Computed values

When the (11-20) facet of ordered In₀.₂Al₀.₈Sb (space group R3m) (slab thickness = 6.7 Å) is calculated with GGA-PBE, the specific surface energy is 0.50 J m⁻². When HfSnSiGeO₈ (space group I-4m2) is calculated with GGA-PBEsol, the harmonic average of the effective mass of holes over crystal directions is 2.230 m_0, the Hill-averaged shear modulus G_H is 89.65 GPa, the Young's modulus E in the Hill approximation is 235.6 GPa, the second-order elastic constant C11 is 380.4 GPa, the second-order elastic constant C12 is 75.19 GPa and the second-order elastic constant C13 is 143.5 GPa. We ran DFT-LDA on a free-standing 2D crystal of beta-MoTe₂ (2 monolayers) (remark: doubtful) and found that its density of states N(E) averaged over approximately E_F ± 0.2 eV is 0.284 states/eV per atom. We ran r2SCAN+D3(BJ) on a sheet of PbF4 (space group I4/mmm) (3 layers) and found that its average nearest-neighbor distance is 2.037 angstrom, its vertical distance between the top and bottom atoms is 11.75 angstrom and its mean interlayer spacing ⟨d⟩ is 3.929 angstrom. We ran GGA-PBE on the (010) facet of ordered BaSi₁.₅Ge₀.₅ (space group Imm2) (slab thickness = 9.4 Å) and found that its density of states N(E) averaged over approximately E_F ± 0.2 eV is 0.398 states/eV per atom. Measurements on Ge (Fd-3m) find a bulk modulus of 75.8 GPa (diamond cubic). We ran Tersoff (force field) on diamond-cubic Ge (space group Fd-3m) and found that its bulk modulus is 76 GPa. We ran MACE-MPA-0 (machine-learned potential) on the neutral point defect Pt_Bi in PdPtSbBi (space group P3m1) (36-atom supercell, elemental reference states) and found that its formation energy is 1.30 eV. We ran PET-OMat-S (machine-learned potential) on the point defect Sb_Si (4-fold site) in Si₃Se₂O₄ (space group C2) (on 1 of 9 sublattice sites) and found that its substitution energy is 2.52 eV. When the neutral point defect V_S (site 3 of 3) in TaMoS₃Te (space group P3m1) (calculated in a cell of 24 atoms) is calculated with PBE+D3(BJ), the average outward displacement of the defect's nearest neighbors is -0.016 angstrom and the greatest distance moved by any host atom is 0.054 angstrom. When the (100) surface of HfVSi (space group P4/nmm) (7.2 Å film) is calculated with r²SCAN, the electron work function is 4.17 eV. When Sc₃AlGaN₅ (space group Cmcm) is calculated with PET-OMAD-S (machine-learned potential), the Hill-averaged shear modulus G_H is 155.6 GPa, the Young's modulus E in the Hill approximation is 375.6 GPa, the maximum phonon frequency at Γ (simulation cell) is 728.6 cm^-1, the ΔE_mix vs. I4/mmm Sc₃Ga₂N₅ and I4/mmm Sc₃Al₂N₅ is 0.556 meV atom⁻¹, the Poisson's ratio from the Hill-averaged bulk and shear moduli is 0.207 and the longitudinal acoustic velocity (polycrystalline average) is 9.335 km s⁻¹. When the neutral point defect Hᵢ in body-centered cubic Mo (calculated in a cell of 32 atoms) is calculated with GGA-PBE, the greatest distance moved by any host atom is 0.076 angstrom. When the (100) facet of Ga₂AlNAs₂ (space group I-4m2) (slab thickness = 7.5 Å) is calculated with GGA-PBEsol, the electron work function is 4.76 eV. We ran GGA-PBE on the point defect Cu_Zn in Zn₂GaAl₃O₈ (space group R-3m) (on 1 of 4 sublattice sites) and found that its total magnetization of the cell is 0.998 Bohr magnetons and its max. atomic spin moment m_s is 0.619 Bohr magnetons. We ran HSE on the neutral point defect Alᵢ in ordered In₀.₂Al₀.₈P (space group Cm) (calculated in a cell of 30 atoms) and found that its computed highest occupied to lowest unoccupied eigenvalue gap is 0.000 eV. When the (100) surface of Y3Al2 (space group P42/mnm) (8.2 Å film) is calculated with GGA-PBE, the average nearest-neighbor distance is 2.985 angstrom, the geometric slab thickness excluding atomic radii is 7.388 angstrom and the shortest interatomic contact is 2.764 angstrom.